According to SCAN+rVV10, K₂ClBr (P4/mmm, tetragonal) has a cell volume per atom of 32.6 Å³ per atom. According to MACE-MPA-0 (machine-learned potential), TaTiN2 (Pmma) has a cell volume per atom of 10.4 Å³ per atom. According to HISS+SOC, LiNbSe3 (R3c) has a cell volume per atom of 22.1 Å³ per atom. At the MS-B86bl level, CsPbGaCl₆ (P312, trigonal) shows a cell volume per atom of 38.2 Å³ per atom. According to r2SCAN+D3(BJ), copper(I) dicyanamide (CuC₂N₃) (Cmcm, orthorhombic) has a cell volume per atom of 12.8 Å³ per atom. At the HSE level, MgTl₂SnS₄ (I4̄2m, tetragonal) shows a cell volume per atom of 26.0 Å³ per atom. At the GFN1-xTB (tight binding) level, In₆PAs₅ (P4̄m2, tetragonal) shows a cell volume per atom of 27.8 Å³ per atom. At the HSE level, AuAsTe₄ (C2/m, monoclinic) (pressurized to 3 GPa) shows a cell volume per atom of 25.4 Å³ per atom. According to r²SCAN, Ti₂Pt₂SiGe (P4̄m2, tetragonal) has a cell volume per atom of 17.2 Å³ per atom. At the vdW-DF3-opt1 level, Co₃Ir₃Ni₂Si₄ (I4̄2m, tetragonal) shows a cell volume per atom of 13.1 Å³ per atom. At the SevenNet-0+D3(BJ) (machine-learned potential) level, MgLu₂GeO₆ (R3, rhombohedral) shows a cell volume per atom of 11.2 Å³ per atom. According to r²SCAN, BaAuSn3 (I4mm) has a cell volume per atom of 28.6 Å³ per atom. In the lab, BaAuSn3 (I4mm) shows a volume of 27.75 Å³/atom (293 K, diffraction). At the PET-OMat-S (machine-learned potential) level, Sc2LaAl9 (R-3m) shows a cell volume per atom of 19.0 Å³ per atom. According to GGA-PBEsol, Ta₄CO₃ (Pm3̄m, cubic) has a cell volume per atom of 10.9 Å³ per atom. At the r²SCAN level, TaNiCu (P6̄m2, hexagonal) shows a cell volume per atom of 13.1 Å³ per atom. According to r²SCAN, SrPb₂SiCl₂ (C2/m, monoclinic) (remark: doubtful) has a cell volume per atom of 32.1 Å³ per atom. According to PET-OMAD-S (machine-learned potential), VW₂CN₂ (C2, monoclinic) (pressurized to 10 GPa) has a cell volume per atom of 9.4 Å³ per atom. At the r2SCAN+rVV10 level, ScTi2Fe3 (P4/mmm) shows a cell volume per atom of 13.2 Å³ per atom. At the DFT-LDA level, ZrTi2S5Se (P3m1) shows a cell volume per atom of 19.0 Å³ per atom. According to PET-OMat-S (machine-learned potential), Lu2IrNi3 (R-3m) has a cell volume per atom of 15.3 Å³ per atom. According to PET-OMAD-S (machine-learned potential), Mg3RhCu2 (P4/mmm) has a cell volume per atom of 14.9 Å³ per atom. At the PET-MAD-S 1.6 (machine-learned potential) level, MgAg₂GeSe₄ (I4̄, tetragonal) (uniaxial strain ∥ [100]: +0.8%) shows a cell volume per atom of 25.8 Å³ per atom. At the GGA-PBEsol level, Mg2Mn2SeTe3 (P-4m2) (remark: not the ground state) shows a cell volume per atom of 30.2 Å³ per atom. According to r²SCAN, Ga3AlN3P (P3m1) has a cell volume per atom of 13.0 Å³ per atom. According to PET-MAD-S 1.6 (machine-learned potential), YScSe₂ (R3̄m, rhombohedral) has a cell volume per atom of 22.0 Å³ per atom. According to rev-vdW-DF2, gamma-GaSe (R3m) has a cell volume per atom of 24.9 Å³ per atom. Experiment gives GaSe (P63/mmc) a volume of 24.24 Å³/atom (diffraction). According to GGA-PBEsol, ZrTi4VN6 (P3m1) has a cell volume per atom of 9.6 Å³ per atom. At the DFT-LDA level, Sc₄InC₂S (P6̄m2, hexagonal) shows a cell volume per atom of 16.1 Å³ per atom. At the r²SCAN level, Ti3Mo (Amm2) shows a cell volume per atom of 16.6 Å³ per atom. According to GGA-PBEsol, BaAuIn (P6̄m2, hexagonal) has a cell volume per atom of 29.8 Å³ per atom. According to GGA-PBEsol, InAlMo2O8 (P-3m1) has a cell volume per atom of 16.0 Å³ per atom. According to PET-OMat-S (machine-learned potential), TiTa2Sb (Ama2) has a cell volume per atom of 18.5 Å³ per atom.